DFT results

[r²SCAN+rVV10] cubic Na₃SbSe₄: density = 4.11 g/cm³, energy above competing phases = -3 meV/atom, cohesive energy = 3.00 eV/atom
[r²SCAN] ordered In₀.₅Ga₀.₅As₀.₅P₀.₅ [R3m]: energy of the cheapest swap of two unlike atoms = -0.45 eV
[r²SCAN, against HSE06's band edges] ZnSnAsP [I212121], interstitial C: defect's donor level, below the conduction-band bottom = 0.68 eV, defect's acceptor level, above the valence-band top = 0.83 eV, defect's deepest level, from the nearer band edge = 0.46 eV
[r²SCAN+U] MgMo₂O₂(PO₄)₂(011̄) surface [P1]: surface energy = 0.78 J/m2
[r²SCAN] LaNi4B [P6/mmm]: volume = 12.9 Å³/atom [observed: volume = 13.90 Å³/atom (diffraction)]
[GGA-PBEsol] Zr₂TaC₂ [C2/c]: shear modulus = 130 GPa, Young's modulus = 318 GPa
[r²SCAN] Ni₅Pt₂(112) surface [C2/m]: surface energy = 1.88 J/m2
[r²SCAN+rVV10] Tm₂GeI₂ [R3̄m] (remark: 4f moments left out): magnetic moment = 0.00 μB/atom
[r²SCAN] Pb2SnO6 [C2/c]: shear modulus = 44 GPa, Young's modulus = 118 GPa
[HSEsol] TlBi₃O₄Cl₂ [P4/mmm]: magnetic moment = 0.00 μB/atom
[r²SCAN] V-phase Sc₂AlSi₂(210) surface: surface energy = 1.43 J/m2
[r²SCAN] CoNi [R-3m]: density = 9.22 g/cm³, energy above competing phases = 40 meV/atom, cohesive energy = 4.67 eV/atom, states at Fermi level = 1.00 per eV per atom
[HSE] Ca₇BeGe₁₆O₄₀ [P1]: magnetic moment = 0.00 μB/atom
[r²SCAN] pyrochlore Cd₂Sb₂O₇(331) surface (remark: may be polar): surface energy = 1.69 J/m2
[r²SCAN] Ba₂SiSe₂S₂(101̄) surface [P2₁/m]: ionization potential = 4.55 eV
[r²SCAN+U] Mg₃NiO₄ [Pm3̄m]: shear modulus = 129 GPa, Young's modulus = 310 GPa
[HSE] NaAsS₂ [P2₁/c]: calculated band gap = 1.93 eV [observed: band gap = 2.23 eV]
[r²SCAN] Ti4ON [I41md]: formation energy = -1.70 eV/atom
[r²SCAN] HfSi2O6 [Ibam]: volume = 16.3 Å³/atom
[r²SCAN] RuZn₆ [Fm3̄m], hydrogen interstitial defect (Hᵢ): change of the cell's net moment with one H atom added = 0.00 μB
[r²SCAN] Ag₆SiO₄(SeO₄) [I4₁/amd]: shear modulus = 24 GPa, Young's modulus = 67 GPa
[learned potential, on a structure that it relaxed and DFT didn't] ZrMnPd6 [P4/mmm], (112) surface, slab: large: adsorption energy of CO by a learned potential, on a structure that it relaxed and DFT didn't = -1.692 eV
[r²SCAN+rVV10] Sr₂Bi₂S₅ [P3̄m1]: density = 5.22 g/cm³, energy above competing phases = 57 meV/atom, cohesive energy = 4.00 eV/atom
[r²SCAN] keatite (SiO2) [P43212]: density = 2.44 g/cm³, energy above competing phases = 11 meV/atom, cohesive energy = 6.46 eV/atom [observed: SiO2 (hexagonal): density = 2650 kg/m³ (298 K); SiO2 (phase not stated): cohesive energy = 6.43 eV per atom (heats of formation)]